DFT results

Q: What does HSE06+D3 give for CS14 (space group R-3m, No. 166)?
A: The cell volume per atom is 27.9 Å³/atom.
As measured, CS14 (R-3m) has a volume of 25.30 Å³/atom (diffraction).